[DFT (r2SCAN)] hafnium zirconium silicide (HfZr2Si2) in P4/mbm, No. 127, (310)-oriented surface, slab: large: adsorption energy of F by r2SCAN = -3.222 eV
[HSE06+D3] Bi1 Sb2 Te3 in P-3m1, No. 164: net magnetic moment = 0.00 μB/atom
[r2SCAN+rVV10] Al1 S1 Si1 in R-3m, No. 166: volume = 21.4 Å³/atom
[hybrid DFT (HSE06)] irarsite (IrAsS) in P2_13, No. 198: calculated band gap = 2.46 eV
[DFT (r2SCAN)] (110)-oriented Ge1 Mg2 N4 Si1 surface in Pmn2_1, No. 31: surface energy = 1.71 J/m2
[DFT (r2SCAN)] MgNi3B2 in P6422, (10-11) surface, no spin: surface energy = 2.39 J/m2
[DFT (r2SCAN)] hafnium copper silicide (Hf2CuSi4) in Cmcm, No. 63, (061)-oriented surface: work function = 4.62 eV
[DFT (r2SCAN)] Ge1 In4 S3 in I4/mmm, No. 139: surface energy of the lowest termination of the easiest face = 0.29 J/m², work function of the lowest termination of the easiest face = 4.00 eV
[DFT (r2SCAN)] Y2Ni5Cu5 intermetallic in Pmmm, No. 47: shear modulus = 65 GPa, Young's modulus = 170 GPa
[hybrid DFT (HSE06)] bismuth cadmium vanadium oxide (BiCd2VO6) in Cmc2_1, No. 36: calculated least direct gap = 3.56 eV; vs experimental value: band gap = 2.78 eV (powder, 295 K, diffuse reflectance)
[DFT (r2SCAN)] La3Pd3Zn8 intermetallic in Immm, No. 71: formation energy = -0.54 eV/atom
[r2SCAN+rVV10] holmium cobalt gallium germanide (HoCoGa3Ge) in I4/mmm, No. 139: formation energy = -0.39 eV/atom
[r2SCAN+rVV10] Ge1 Rb1 Se4 Sm1 in P2_12_12_1, No. 19 (remark: 4f moments left out): net magnetic moment = 0.00 μB/atom
[DFT (r2SCAN)] scandium gallium oxide (ScGaO3) in R3c, No. 161: net magnetic moment = 0.00 μB/atom
[r2SCAN+rVV10] rubidium copper selenide (Rb3Cu8Se6) in C2/m, No. 12: density = 5.84 g/cm³, energy above competing phases = 18 meV/atom, cohesive energy = 3.60 eV/atom, states at Fermi level = 0.32 per eV per atom
[r2SCAN+rVV10] MgHg2Te3 in Cc, interstitial B: binding energy of one added B atom = -3.02 eV, volume that one added B atom takes up = 5.0 Å³, change of the cell's net moment with one B atom added = 0.00 μB